LiCaN (Pnma) was studied in r2SCAN, where its mean κ_lat (T = 300 K) equals 8.901 W m-1 K-1 and its orientation-averaged phonon thermal conductivity at room temperature for isotopically pure material equals 9.051 W m-1 K-1.
Mg₄ZnO₅ (Immm) (-2% biaxial strain parallel to (010)) was studied in r2SCAN, where its mean κ_lat (T = 300 K) equals 23.57 W m-1 K-1 and its orientation-averaged phonon thermal conductivity at room temperature for isotopically pure material equals 24.67 W m-1 K-1.
LiO (P-62m) was studied in r2SCAN, where its mean κ_lat (T = 300 K) equals 8.498 W m-1 K-1, its κ_L (⊥ c, 300 K) equals 7.648 W m-1 K-1, its c-axis phonon thermal conductivity κ_ph at room temperature equals 10.20 W m-1 K-1 and its orientation-averaged phonon thermal conductivity at room temperature for isotopically pure material equals 8.542 W m-1 K-1.
Within PBEsol, rock salt MgSe (Fm3̄m) (at 3 GPa) is found to have a mean κ_lat (T = 300 K) of 15.99 W m-1 K-1 and an orientation-averaged phonon thermal conductivity at room temperature for isotopically pure material of 16.65 W m-1 K-1.
Within PET-OMat-S (machine-learned potential), B₃As₂Bi (P3m1) is found to have a mean κ_lat (T = 300 K) of 108.9 W m-1 K-1, a κ_L (⊥ c, 300 K) of 143.6 W m-1 K-1, a c-axis phonon thermal conductivity κ_ph at room temperature of 39.45 W m-1 K-1 and an orientation-averaged phonon thermal conductivity at room temperature for isotopically pure material of 112.0 W m-1 K-1.
LaYV₂O₈ (I4̄m2) was studied in PET-OMat-S (machine-learned potential), where its mean κ_lat (T = 300 K) equals 4.690 W m-1 K-1, its κ_L (⊥ c, 300 K) equals 3.932 W m-1 K-1, its c-axis phonon thermal conductivity κ_ph at room temperature equals 6.205 W m-1 K-1 and its orientation-averaged phonon thermal conductivity at room temperature for isotopically pure material equals 4.696 W m-1 K-1.
Na₃VO₄ (P4̄3m) was studied in r2SCAN, where its mean κ_lat (T = 300 K) equals 6.662 W m-1 K-1 and its orientation-averaged phonon thermal conductivity at room temperature for isotopically pure material equals 6.668 W m-1 K-1.
In₃Al₂As₅ (R3m) was studied in PET-OMat-S (machine-learned potential), where its mean κ_lat (T = 300 K) equals 14.63 W m-1 K-1, its κ_L (⊥ c, 300 K) equals 17.51 W m-1 K-1 and its orientation-averaged phonon thermal conductivity at room temperature for isotopically pure material equals 14.64 W m-1 K-1.
Within PET-MAD-S 1.6 (machine-learned potential), GeSi₇ (R3m) is found to have a mean κ_lat (T = 300 K) of 73.09 W m-1 K-1, a κ_L (⊥ c, 300 K) of 87.85 W m-1 K-1, a c-axis phonon thermal conductivity κ_ph at room temperature of 43.57 W m-1 K-1 and an orientation-averaged phonon thermal conductivity at room temperature for isotopically pure material of 81.52 W m-1 K-1.
Within r2SCAN, LiYPdSi (F-43m) is found to have a mean κ_lat (T = 300 K) of 2.609 W m-1 K-1 and an orientation-averaged phonon thermal conductivity at room temperature for isotopically pure material of 2.659 W m-1 K-1.
Within PBEsol, Zn₃CdS₄ (P4̄3m) is found to have a mean κ_lat (T = 300 K) of 16.31 W m-1 K-1 and an orientation-averaged phonon thermal conductivity at room temperature for isotopically pure material of 17.39 W m-1 K-1.
GaIn₂As₂Sb (P3m1) was studied in PET-MAD-S 1.6 (machine-learned potential), where its mean κ_lat (T = 300 K) equals 10.39 W m-1 K-1, its κ_L (⊥ c, 300 K) equals 10.87 W m-1 K-1, its c-axis phonon thermal conductivity κ_ph at room temperature equals 9.428 W m-1 K-1 and its orientation-averaged phonon thermal conductivity at room temperature for isotopically pure material equals 10.44 W m-1 K-1.
Within r2SCAN, t-LaVO₄ is found to have a mean κ_lat (T = 300 K) of 8.061 W m-1 K-1, a κ_L (⊥ c, 300 K) of 7.140 W m-1 K-1, a c-axis phonon thermal conductivity κ_ph at room temperature of 9.903 W m-1 K-1 and an orientation-averaged phonon thermal conductivity at room temperature for isotopically pure material of 8.068 W m-1 K-1.
zircon-type BiVO₄ was studied in PET-MAD-S 1.6+D3(BJ) (machine-learned potential), where its mean κ_lat (T = 300 K) equals 2.223 W m-1 K-1, its κ_L (⊥ c, 300 K) equals 1.740 W m-1 K-1, its c-axis phonon thermal conductivity κ_ph at room temperature equals 3.187 W m-1 K-1 and its orientation-averaged phonon thermal conductivity at room temperature for isotopically pure material equals 2.224 W m-1 K-1. In experiments on BiVO4 (C2/c), the thermal conductivity is 1.74 W/(m K) (polycrystal, 96% dense, 295 K, laser flash diffusivity with DSC heat capacity).
Within r2SCAN, CaTiO₃ (R3c) is found to have a mean κ_lat (T = 300 K) of 4.606 W m-1 K-1, a κ_L (⊥ c, 300 K) of 4.344 W m-1 K-1, a c-axis phonon thermal conductivity κ_ph at room temperature of 5.131 W m-1 K-1 and an orientation-averaged phonon thermal conductivity at room temperature for isotopically pure material of 4.621 W m-1 K-1. As measured, CaTiO3 (Pnma) has a thermal conductivity of 0.0473 W/(cm K) (317.8 K) and a thermal conductivity of 4.7 W/(m K) (ceramic, 298 K, 2.2% porosity).
cuprite Cu₂O (+3% biaxial strain parallel to (111)) was studied in PET-MAD-S 1.6 (machine-learned potential), where its mean κ_lat (T = 300 K) equals 4.345 W m-1 K-1, its κ_L (⊥ c, 300 K) equals 4.973 W m-1 K-1, its c-axis phonon thermal conductivity κ_ph at room temperature equals 3.090 W m-1 K-1 and its orientation-averaged phonon thermal conductivity at room temperature for isotopically pure material equals 4.407 W m-1 K-1. In the lab, unstrained Cu2O (cuprite, Pn-3m) shows a thermal conductivity of 5.58 W/(m K) (299 K).
Within PET-OMat-S (machine-learned potential), SrHfO₃ (C2/m) is found to have a mean κ_lat (T = 300 K) of 5.288 W m-1 K-1 and an orientation-averaged phonon thermal conductivity at room temperature for isotopically pure material of 5.299 W m-1 K-1. In experiments on SrHfO3 (orthorhombic perovskite, Pnma), the thermal conductivity is 4.54 W/(m K) (ceramic, 298 K, 91% dense, laser flash).
SiSSe (I2₁2₁2₁) was studied in PET-MAD-S 1.6 (machine-learned potential), where its mean κ_lat (T = 300 K) equals 7.374 W m-1 K-1 and its orientation-averaged phonon thermal conductivity at room temperature for isotopically pure material equals 7.644 W m-1 K-1.
zinc-blende GaP (F-43m) was studied in PET-OMAD-S (machine-learned potential), where its mean κ_lat (T = 300 K) equals 98.25 W m-1 K-1 and its orientation-averaged phonon thermal conductivity at room temperature for isotopically pure material equals 109.8 W m-1 K-1. Measurements on it find a thermal conductivity of 110 W/(m K) (300 K).
Within PET-OMat-S+D3(BJ) (machine-learned potential), Pt₃MgO₆ (Cmmm) is found to have a mean κ_lat (T = 300 K) of 34.37 W m-1 K-1 and an orientation-averaged phonon thermal conductivity at room temperature for isotopically pure material of 34.87 W m-1 K-1.
AgP₂ (P2₁/c) was studied in PET-OMat-S (machine-learned potential), where its mean κ_lat (T = 300 K) equals 0.897 W m-1 K-1 and its orientation-averaged phonon thermal conductivity at room temperature for isotopically pure material equals 0.897 W m-1 K-1. In experiments on it, the thermal conductivity is 1.2 W/(m K) (polycrystal, 295 K, less the electrons' part, lattice part of the measured thermal conductivity).
Within PET-OMAD-S (machine-learned potential), GaAl3N4 (Amm2) (-1% biaxial strain in the (001) plane) is found to have a mean κ_lat (T = 300 K) of 125.2 W m-1 K-1 and an orientation-averaged phonon thermal conductivity at room temperature for isotopically pure material of 131.1 W m-1 K-1.
Within r2SCAN+D3(BJ), HfSnSe₄ (P3̄m1) (periodic 1/1 multilayer) (remark: doubtful: two programs disagree under rVV10) is found to have a mean κ_lat (T = 300 K) of 7.295 W m-1 K-1, a c-axis phonon thermal conductivity κ_ph at room temperature of 1.282 W m-1 K-1 and an orientation-averaged phonon thermal conductivity at room temperature for isotopically pure material of 7.426 W m-1 K-1.
MgZn₂SeTe₂ (P3m1) was studied in r2SCAN, where its mean κ_lat (T = 300 K) equals 6.566 W m-1 K-1, its κ_L (⊥ c, 300 K) equals 6.658 W m-1 K-1, its c-axis phonon thermal conductivity κ_ph at room temperature equals 6.381 W m-1 K-1 and its orientation-averaged phonon thermal conductivity at room temperature for isotopically pure material equals 6.783 W m-1 K-1.